formula, space group, system, functional, remark, result, lab value
La4N2Se3, #58, "(100) surface, film thickness 7.2 Å", HSEsol, -, ionization potential 5.67 eV, -
cadmoselite (cadmium(II) selenide), -, -, PBEsol, -, mean atomic volume 28.1 Å3/atom, volume = 28.05 Å³/atom (diffraction)
zinc-blende AlAs, F-43m, "(110) surface, 18.2 Å film", PBE, -, EA 4.34 eV, AlAs (F-43m): electron affinity = 3.5 eV (approximate value)
antifluorite dipotassium selenide, -, "(111) surface, film thickness 12.9 Å", PBE, -, EA 1.21 eV, -
C, -, "F substituting for C in a sheet, 1 in 32", PBE, -, calculated widest band gap in the vicinity of the Fermi level 0.302 eV; calculated energy gap between occupied and unoccupied states 0.000 eV, -
PbLi2Sn, #225, -, PBEsol, -, calculated band gap 0.00 eV, -
T2-Mo5B2Si, -, -, PBEsol, -, D(E) averaged from about 0.4 eV below to about 0.4 eV above E_F 0.612 states/eV per atom, -
Ga2Cu, -, "(110)-oriented slab, ≈10 Å thick, Ga → Co substitution at the outermost Ga sites", LDA, -, D(E) averaged from about 0.2 eV below to about 0.2 eV above E_F 0.904 states/eV per atom; DOS spin polarization near E_F -57.91 %; maximum atom-resolved spin moment 1.449 μB, -
Sr2N, R-3m, "(11-20) surface, 3.8 Å film", PBEsol, doubtful, D(E) averaged from about 0.2 eV below to about 0.2 eV above E_F 0.383 states/eV per atom, -
strontium iron arsenide, #139, "(101) surface, film thickness 7.4 Å", r²SCAN, doubtful, work function 3.44 eV, -
chromium thiobromide, #59, -, rVV10, -, total magnetic moment per atom 1.00 μB/atom, "saturation moment per atom = 0.9167 μB (orthorhombic layered van der Waals, single crystal, in a saturating field, magnetization)"
CdHgTe2, P3m1, "Au substituting for Hg, 1 in 9", PBE, -, calculated energy gap between occupied and unoccupied states 0.000 eV, -
rock-salt PbSe, Fm-3m, "(110) surface, 11.0 Å film", HSE06, -, ionization potential 4.72 eV, -
Mg2SSe, #156, "(11-20) surface, film thickness 10.4 Å", PBE, -, surface energy σ 0.45 J m⁻², -
RuVO4, #65, "(100) surface, film thickness 9.8 Å", PBE, doubtful: it includes the strain energy of another functional's geometry, surface energy σ 0.89 J m⁻², -
NiMn, #166, "(10-10) surface, film thickness 4.9 Å", PBEsol, doubtful, D(E) averaged from about 0.2 eV below to about 0.2 eV above E_F 1.873 states/eV per atom, -